Task: estimate the DFT (PBEsol) result for AuSi4 (Ccce).
Answer: lowest optical phonon frequency at Γ (imaginary shown as negative) 21.03 cm-1

Task: estimate the PBE+D3(BJ) result for cotunnite-type CaH2 (-2.4% biaxial strain parallel to (010)).
Answer: calculated smallest valence-to-conduction band gap at the same k-point 3.689 eV

Task: estimate the DFT (r2SCAN) result for Mg2YSbO2 (No. 139) (at 4 GPa).
Answer: V/N 15.8 A^3/atom

Q: What does DFT (PBEsol) give for Fe2CoNi (No. 65)?
A: The lattice constant a is 5.012 angstrom, the lattice parameter b is 6.936 angstrom, the unit-cell parameter c is 2.488 angstrom, the volumetric mass density is 8.804 g cm⁻³ and the avg. NN distance rNN is 2.475 angstrom.

Q: What does PET-OMAD-S (machine-learned potential) give for Ir5Sn7 (No. 107) (-1.5% biaxial strain parallel to (001))?
A: The V/N is 19.3 A^3/atom.

Task: estimate the rVV10 result for Sc2Ge2Se2S3 (No. 156) (+1% biaxial strain parallel to (0001)).
Answer: V/N 22.9 A^3/atom

Q: What does DFT-LDA give for WS2 (P63/mmc) (+1.2% biaxial strain in the (0001) plane)?
A: The calculated smallest valence-to-conduction band gap at the same k-point is 1.706 eV.
Measurements on unstrained WS2 (P63/mmc) find a smallest direct gap of 2.0 eV (300 K, A exciton transition energy, exciton binding not added).

Task: estimate the DFT (PBEsol) result for ZrO2 (P42/nmc) (+0.8% uniaxial strain along [100]).
Answer: calculated bandgap 3.94 eV
In experiments on unstrained ZrO2 (tetragonal, P42/nmc), the band gap is 5.8 eV.

Task: estimate the GW (G₀W₀@PBE) result for Mg3H4O5 (No. 164).
Answer: calculated bandgap 6.59 eV

Q: What does DFT (PBEsol) give for ZnCoTe2 (No. 47) (same cell size and shape as ZnMnTe2)?
A: The avg. NN distance rNN is 2.818 angstrom and the average distance from the Co site to its 6 nearest neighbors is 2.827 angstrom.

Q: What does DFT (PBEsol) give for TiSiO4 (Cmmm)?
A: The electron effective mass is 0.80 m_0.

Q: What does DFT (r2SCAN) give for CdGaSe2Br (No. 10)?
A: The calculated smallest valence-to-conduction band gap at the same k-point is 0.552 eV.

Q: What does PET-MAD-S 1.6 (machine-learned potential) give for HfMoCN (No. 156)?
A: The V/N is 10.8 A^3/atom.

Task: estimate the r2SCAN+SOC result for HfTi5N6 (No. 2).
Answer: mean density of states in a window of roughly ±0.4 eV centred on EF 0.390 states/eV per atom

Task: estimate the RPBE result for SrZrGaSb (No. 38) ([100] axis strained uniaxially by +2%).
Answer: calculated bandgap 0.00 eV

Q: What does PBE+D3(BJ) give for Li2Sn2O5 (No. 37) (uniaxial [010] strain of +1.5%, laterally clamped)?
A: The electron effective mass is 0.43 m_0.

Q: What does DFT (PBEsol) give for NbSnS3Se (No. 156)?
A: The mean density of states in a window of roughly ±0.2 eV centred on EF is 0.421 states/eV per atom.

Task: estimate the PET-OMAD-S (machine-learned potential) result for Hf4CN2 (Cmme) (remark: without LO-TO splitting).
Answer: ω_max(Γ) 631 cm-1

Q: What does DFT (PBEsol) give for AuPd4In3 (No. 187) (remark: doubtful)?
A: The mean density of states in a window of roughly ±0.2 eV centred on EF is 0.626 states/eV per atom.

Task: estimate the PBE+D3(BJ) result for VSe2 (No. 164) (same cell size and shape as VS2).
Answer: mean density of states in a window of roughly ±0.2 eV centred on EF 0.662 states/eV per atom and average electron speed at the Fermi level 3.802 10⁵ m/s

Q: What does r2SCAN0 give for ordered In0.25Ga0.75Se0.25S0.75 (No. 156)?
A: The calculated smallest valence-to-conduction band gap at the same k-point is 3.015 eV.

Task: estimate the DFT (PBE) result for LaZnSbO (No. 129).
Answer: lattice constant a 4.246 angstrom, unit-cell parameter c 9.653 angstrom, volumetric mass density 6.527 g cm⁻³ and avg. NN distance rNN 2.580 angstrom
In experiments on it, a = 4.226, c = 9.538 Å (powder, 293 K, X-ray diffraction).

Task: estimate the DFT (PBEsol) result for an isolated sheet of HfSe2 (biaxial strain ε∥ = -0.8%).
Answer: avg. NN distance rNN 2.648 angstrom, geometric thickness (center to center of the outermost atoms) 3.165 angstrom, shortest center-to-vertex distance in the Hf coordination polyhedron 2.648 angstrom and longest Hf–neighbour distance in the first coordination sphere 2.648 angstrom

Task: estimate the DFT (PBEsol) result for La2V2O7 (No. 227).
Answer: net magnetization 0.18 μ_B/atom